Calculated properties

At the HSE06 level, a Mg-for-Ga substitution (Mg(Ga)) in Al2GaN3 (space group Cmc2_1, orthorhombic) (substitution level 1/4) (remark: doubtful: the run may have ended in a false, metastable or unconverged electronic or spin state) shows a theoretical width of the largest electronic gap close to EF of 4.265 eV, a M_tot per cell of 0.000 μB and a largest atomic spin magnetic moment of 0.000 μB. When Al2GaN3 (alloy, P63mc) is measured, the band gap is 4.87 eV (film, optical transmittance and reflectance).
At the LDA level, S substituting for Cl in CsCl (space group Cmmm) (under -3% of biaxial strain in the (110) plane, 6.25% S) shows a theoretical width of the largest electronic gap close to EF of 3.746 eV and a theoretical E_LUMO − E_HOMO of 0.000 eV. As measured, undoped CsCl (CsCl type, Pm-3m) has a band gap of 8.3 eV (mostly low-temperature values).
According to PBE0, a neutral missing Si atom (v(Si)) (4-fold site) in γ-Si3N4 (28-atom simulation cell) (remark: doubtful) has a theoretical width of the largest electronic gap close to EF of 2.696 eV. As measured, undoped Si3N4 (Fd-3m) has a band gap of 4.85 eV (powder, soft X-ray emission and absorption).
According to PBE, a N-for-O substitution (N(O)) in NbLiO2 (space group Cmcm, orthorhombic) (doped with 25% nitrogen and biaxially strained by -1% in the (11-20) plane) (remark: doubtful) has a theoretical width of the largest electronic gap close to EF of 0.802 eV.
At the HSE06 level, N substituting for O (site 3 of 4) in TiO2(B) (space group C2/m) (3.12% N) (remark: doubtful) shows a theoretical width of the largest electronic gap close to EF of 2.258 eV. Experiment gives TiO2 (TiO2 (B), C2/m) a band gap of 3.0 eV (n-type).
At the HSE06@PBE level, a neutral native O interstitial (O(i)) in SiO2 (space group P3_121, trigonal) (27-atom simulation cell) shows a theoretical width of the largest electronic gap close to EF of 7.335 eV and a theoretical E_LUMO − E_HOMO of 7.335 eV. Measurements on undoped SiO2 (quartz, P3121) find a band gap of 9.0 eV (approximate).
According to PBEsol, I substituting for Te (site 2 of 3) in Cd2Zn3Te5 (space group I-4m2) (20% I) has a theoretical width of the largest electronic gap close to EF of 0.407 eV and a theoretical E_LUMO − E_HOMO of 0.000 eV. In the lab, Cd0.4Zn0.6Te (alloy, zincblende, F-43m) shows an optical gap of 1.7 eV (film, direct, thermally evaporated, annealed at 400 C in Ar, UV-VIS-NIR spectroscopy).
At the PBEsol+D3(BJ) level, AlGaIn2O6 (space group P-6m2, hexagonal) shows a theoretical width of the largest electronic gap close to EF of 1.784 eV and a theoretical E_LUMO − E_HOMO of 1.784 eV.
According to PW91, a two-dimensional crystal of Bi2Sb2SeTe5 has a theoretical width of the largest electronic gap close to EF of 0.698 eV and a theoretical E_LUMO − E_HOMO of 0.698 eV.
According to LDA, a neutral Ga-on-Se antisite defect (Ga(Se)) in a sheet of GaSe (36-atom simulation cell) has a theoretical width of the largest electronic gap close to EF of 0.808 eV and a theoretical E_LUMO − E_HOMO of 0.000 eV.
According to HSE06, pucherite (VBiO4) has a theoretical width of the largest electronic gap close to EF of 3.766 eV and a theoretical E_LUMO − E_HOMO of 3.766 eV.
According to HSE06@PBE, Ge substituting for Si in Mg2SnSiN4 (space group I-4) (1 in 4) has a theoretical width of the largest electronic gap close to EF of 3.137 eV and a theoretical E_LUMO − E_HOMO of 3.137 eV.
At the PBE+D3 level, a neutral missing Zn atom (v(Zn)) (site 3 of 3) in Zn3HgSe2Te2 (space group Pmm2, orthorhombic) (32-atom simulation cell) shows a theoretical width of the largest electronic gap close to EF of 0.437 eV and a theoretical E_LUMO − E_HOMO of 0.000 eV.
According to PBEsol, a Hg-for-Al substitution (Hg(Al)) in AlGa2PAs2 (space group I-4m2, tetragonal) (substitution level 1/5) has a theoretical width of the largest electronic gap close to EF of 0.987 eV and a theoretical E_LUMO − E_HOMO of 0.000 eV.
At the r2SCAN+rVV10 level, an I-for-Te substitution (I(Te)) in CrSiTe3 (space group R-3, rhombohedral) (substitution level 1/18) shows a theoretical width of the largest electronic gap close to EF of 0.338 eV and a theoretical E_LUMO − E_HOMO of 0.000 eV. When undoped CrSiTe3 (layered rhombohedral R-3) is measured, the band gap is 0.4 eV (single crystal, 300 K, UV-visible absorption).
According to LDA, a neutral missing O atom (v(O)) (site 2 of 6) in Ti2ZrPb3O9 (space group P4mm, tetragonal) (30-atom simulation cell) has a theoretical width of the largest electronic gap close to EF of 1.539 eV and a theoretical E_LUMO − E_HOMO of 0.000 eV.
At the LAK level, PtSn3S6Se2 (space group P1, triclinic) shows a theoretical width of the largest electronic gap close to EF of 1.163 eV and a theoretical E_LUMO − E_HOMO of 1.163 eV.
At the HSE06 level, B substituting for C in LiC (space group Immm) (1 in 16) (remark: doubtful) shows a theoretical width of the largest electronic gap close to EF of 2.194 eV.
According to LDA, ordered AlAs0.5Sb0.5 (space group P-4m2, tetragonal) has a theoretical width of the largest electronic gap close to EF of 0.746 eV and a theoretical E_LUMO − E_HOMO of 0.746 eV.
According to PBEsol, a Hf-for-Ta substitution (Hf(Ta)) in Ta2O5 (space group Pbam, orthorhombic) (substitution level 1/8) (remark: doubtful: the moment doesn't fit the electron count, so bands are partly filled on this k-mesh) has a theoretical width of the largest electronic gap close to EF of 3.019 eV and a theoretical E_LUMO − E_HOMO of 0.000 eV. Experiment gives undoped Ta2O5 (phase not stated) a band gap of 4.0 eV.
At the PBE level, Bi substituting for Si in GeSiS4 (space group I-4) (1 in 5) shows a theoretical width of the largest electronic gap close to EF of 1.375 eV and a theoretical E_LUMO − E_HOMO of 0.212 eV.
According to LDA, an Al-for-Sn substitution (Al(Sn)) (9-fold site) in monoclinic ferroelectric SnPS3 (dopant: Al, 25%) has a theoretical width of the largest electronic gap close to EF of 0.944 eV and a theoretical E_LUMO − E_HOMO of 0.286 eV.
According to r2SCAN+rVV10, a neutral S vacancy (site 2 of 5) in Sb4SeS5 (space group P1) (30-atom cell) has a theoretical width of the largest electronic gap close to EF of 0.336 eV and a theoretical E_LUMO − E_HOMO of 0.336 eV.
According to HSE06@PBE, Si5C3Ge2 (space group C2, monoclinic) has a theoretical width of the largest electronic gap close to EF of 1.150 eV and a theoretical E_LUMO − E_HOMO of 1.150 eV.